Calculated properties

* monoclinic CsRb<sub>2</sub>KS<sub>4</sub> (space group C2): r2SCAN+rVV10 V/N 35.6 Å3/atom
* monoclinic AgBS<sub>3</sub> (space group P2<sub>1</sub>/c): DFT-r2SCAN V/N 19.7 Å3/atom
* orthorhombic LiAl(CN<sub>2</sub>)<sub>2</sub> (space group Pmma): DFT-r2SCAN V/N 9.8 Å3/atom
* orthorhombic NbRhB (space group Pnma): DFT-r2SCAN V/N 12.3 Å3/atom
* monoclinic rhodium(III) oxide (space group P2<sub>1</sub>/m): DFT-r2SCAN V/N 12.1 Å3/atom
* triclinic OsGa<sub>2</sub>As<sub>6</sub> (space group P-1): DFT-r2SCAN V/N 20.2 Å3/atom
* tetragonal Tl<sub>4</sub>CdF<sub>6</sub> (space group I4/mmm): HSEsol V/N 19.7 Å3/atom
* monoclinic Fe<sub>5</sub>Co<sub>7</sub>Si<sub>8</sub> (space group P2/m): DFT-r2SCAN V/N 10.6 Å3/atom
* tetragonal Tl<sub>2</sub>InAlSe<sub>4</sub> (space group I-42m): r2SCAN+rVV10 V/N 26.9 Å3/atom
* monoclinic LiCu<sub>3</sub>Se<sub>3</sub> (space group C2/m): r2SCAN+rVV10 V/N 17.8 Å3/atom
* monoclinic K<sub>2</sub>BeS<sub>2</sub> (space group P2<sub>1</sub>/c): DFT-r2SCAN V/N 26.3 Å3/atom
* tetragonal Cs<sub>2</sub>AgCuF<sub>5</sub> (space group I4mm): DFT-r2SCAN V/N 18.9 Å3/atom
* orthorhombic ScPtZn (space group Cmcm): DFT-r2SCAN V/N 17.1 Å3/atom
* orthorhombic manganese dioxide (space group Pbca): r2SCAN+U V/N 9.6 Å3/atom; vs measured: MnO2 (P42/mnm): volume 9.24 Å³/atom (diffraction)
* orthorhombic Mg<sub>2</sub>RhSe<sub>4</sub> (space group Imma): DFT-r2SCAN V/N 22.4 Å3/atom
* chalcopyrite AgGaSe2 (space group I-42d): r2SCAN+rVV10 V/N 24.5 Å3/atom; vs measured: volume 24.42 Å³/atom (diffraction)
* orthorhombic chromium antimonate (space group Cmmm): r2SCAN+U V/N 10.8 Å3/atom
* indium antimonide: DFT-r2SCAN V/N 35.2 Å3/atom; vs measured: volume 33.98 Å³/atom (diffraction)
* CuCrO2 (space group P63/mmc): DFT-r2SCAN V/N 10.8 Å3/atom; vs measured: volume 10.92 Å³/atom (diffraction)
* monoclinic manganese(II) perrhenate (space group C2/m): r2SCAN+U+rVV10 V/N 14.5 Å3/atom
* orthorhombic Y<sub>3</sub>Ni<sub>2</sub> (space group Cmmm): DFT-r2SCAN V/N 22.9 Å3/atom; vs measured: Y3Ni2 (P41212): volume 23.09 Å³/atom (diffraction)
* monoclinic CrSiP<sub>2</sub>N<sub>6</sub> (space group Cm): DFT-r2SCAN V/N 8.9 Å3/atom
* tetragonal BaSr<sub>2</sub>Hf<sub>2</sub>O<sub>7</sub> (space group I4/mmm): PBE0 V/N 15.0 Å3/atom
* HfMn2 (space group R-3m): DFT-r2SCAN V/N 15.6 Å3/atom; vs measured: HfMn2 (P63/mmc): volume 14.79 Å³/atom (diffraction)
* tetragonal P<sub>2</sub>SeS<sub>2</sub> (space group P4<sub>3</sub>2<sub>1</sub>2): DFT-r2SCAN V/N 30.3 Å3/atom
* hexagonal KSb(BF<sub>4</sub>)F<sub>3</sub> (space group P6<sub>3</sub>): DFT-PBE V/N 19.2 Å3/atom
* rhombohedral CaBi<sub>2</sub>Te<sub>2</sub>S<sub>2</sub> (space group R-3m): rev-vdW-DF2 V/N 29.2 Å3/atom
* RbAu2NbTe4 (space group P2), no spin: DFT-HSE06 V/N 37.4 Å3/atom
* triclinic Ir<sub>3</sub>Se<sub>3</sub>BrCl<sub>2</sub> (space group P-1): r2SCAN+rVV10 V/N 21.5 Å3/atom
* triclinic Ag<sub>3</sub>Fe<sub>2</sub>O<sub>5</sub> (space group P-1): r2SCAN+U V/N 12.8 Å3/atom
* orthorhombic NaBi<sub>3</sub>O<sub>4</sub>Cl<sub>2</sub> (space group Amm2): r2SCANh V/N 18.4 Å3/atom
* MnFe2Co2 (space group Cmcm): DFT-PBE V/N 10.8 Å3/atom